Computed values

CsCl-type MnNi was studied in revPBE, where its net moment equals 2.2 μB per atom.
As measured, Co5La (P6/mmm) has a saturation moment per atom of 1.18 μB (CaCu5 type). Within r2SCAN, CaCu5-type Co5La is found to have a net moment of 1.3 μB per atom.
Experimentally, MnO2 (cryptomelane, α, I4/m) has a density of 4.23 g/cm³. Experimentally, MnO2 (α, I4/m) has a = 9.784 Å. Within r2SCAN, tetragonal manganese dioxide [I4/m] (spin-unpolarized) is found to have a lattice constant a of 9.811 Å, a lattice constant c of 2.669 Å, a density of 4.495 g/cm³ and a mean distance to the nearest neighbour of 1.808 Å.
Within PBE, tetragonal ordered Hf2Al0.5Ga0.5 [P4/nbm] is found to have a density of 11.09 g/cm³, a mean distance to the nearest neighbour of 2.807 Å, a lattice constant a of 6.781 Å and a lattice constant c of 5.280 Å.
trigonal CdMnSeTe [P3m1] was studied in PET-OMat-S (machine-learned potential), where its bulk modulus equals 53 GPa.
Within PBE0@PBE, an ultrathin sheet of zirconium diselenide (uniaxial strain of -1.2% parallel to the shortest primitive vector) is found to have an ionization potential of 6.2 eV.
Within r2SCAN, rhombohedral Ag4InMg3 [R-3m] (biaxially strained by +1% in the (0001) plane) is found to have a volume of 19 Å³ per atom.
Within r2SCAN, orthorhombic C3NbTa2 [Immm] is found to have a density of states within about 0.2 eV of the Fermi level of 0.302 states/eV per atom.
Within PBE, orthorhombic ordered Si0.5Ge0.5 [Pmma] (biaxially strained by +0.5% in the (001) plane) is found to have a longest distance from Si to its first shell of neighbours of 2.429 Å and a strain normal to the (001) plane of -0.343 %.
Within PBEsol, orthorhombic Li2O2Pb [P212121] is found to have a density of 6.327 g/cm³, a mean distance to the nearest neighbour of 1.974 Å, a lattice constant a of 5.268 Å, a lattice constant b of 5.936 Å, a lattice constant c of 8.497 Å and a mean distance from the Li site to its 4 nearest neighbours of 2.066 Å.
In the lab, Rh (Fm-3m) shows a volume of 13.75 Å³/atom (diffraction). rhodium was studied in LDA, where its volume equals 13 Å³ per atom.
LiPtF6 [R-3] (-1% uniaxial strain along [0001]) was studied in AM05, where its volume equals 12 Å³ per atom.
Within PBEsol, an ultrathin sheet of H2Mg2O3 (in-plane εxx = εyy = +0.75%) is found to have an ionization potential of 3.8 eV.
Within PBEsol, rhombohedral ordered Si0.5Ge0.25Sn0.25 [R3m] (uniaxial strain ε = +2.4% along [1-100]) is found to have a volume of 24 Å³ per atom.
Within SevenNet-0 (machine-learned potential), triclinic ordered Hf0.75Zr0.25O2 [P1] is found to have a lowest optical phonon at the zone centre (negative if imaginary) of 112.0 cm⁻¹.
Within LDA, trigonal Se3Ta2Te5W2 [P3m1] (remark: doubtful) is found to have a density of states within about 0.4 eV of the Fermi level of 0.439 states/eV per atom.
tetragonal Ag2Zr [I4/mmm] was studied in r2SCAN, where its density of states within about 0.2 eV of the Fermi level equals 0.526 states/eV per atom and its mean Fermi velocity equals 2.376 10⁵ m/s.
Measurements on unstrained PtZn (P4/mmm) find a = 2.864, c = 3.51 Å (diffraction). L10 PtZn [P4/mmm] (biaxially strained by +1% in the (001) plane) was studied in PBE, where its lattice constant a equals 2.907 Å, its lattice constant c equals 3.463 Å, its density equals 14.78 g/cm³, its mean distance to the nearest neighbour equals 2.688 Å, its shortest distance from Pt to its first shell of neighbours equals 2.688 Å and its longest distance from Pt to its first shell of neighbours equals 2.907 Å.
rhombohedral BiCsF4 [R-3m] was studied in r2SCAN, where its hole mass (harmonic mean over directions) equals 1.911 m_e.
Within PET-OMat-S (machine-learned potential), hexagonal tungsten phosphide [P63/mmc] (at 2.5 GPa, starting from the NiAs-type structure) is found to have an enthalpy relative to the WC type structure of 98.82 meV/atom.
Within PBEsol, an ultrathin sheet of ordered SnS1.8Se0.2 (in-plane εxx = εyy = +1%) is found to have a hole mass (harmonic mean over directions) of 0.445 m_e, an energy relative to the unstrained cell of 2.023 meV/atom and a mean in-plane stress, positive in tension of 0.868 N/m.
In the lab, TiO2 (P42/mnm) shows a smallest direct gap of 3.2 eV (rutile). Within HSE06, rutile (titanium dioxide) is found to have a calculated smallest direct gap of 3.184 eV.
trigonal C2SiTa [P3m1] (P3m1-type order, 12% pairs of dissimilar atoms) was studied in PET-OMat-S (machine-learned potential), where its energy relative to the P3m1 order with 25% unlike pairs equals -51.94 meV/atom.
Within PBE+D3(BJ), Mo3ReS8 [P-6m2] (+0.8% biaxial strain in the (0001) plane) is found to have a strain normal to the (0001) plane of -0.370 %.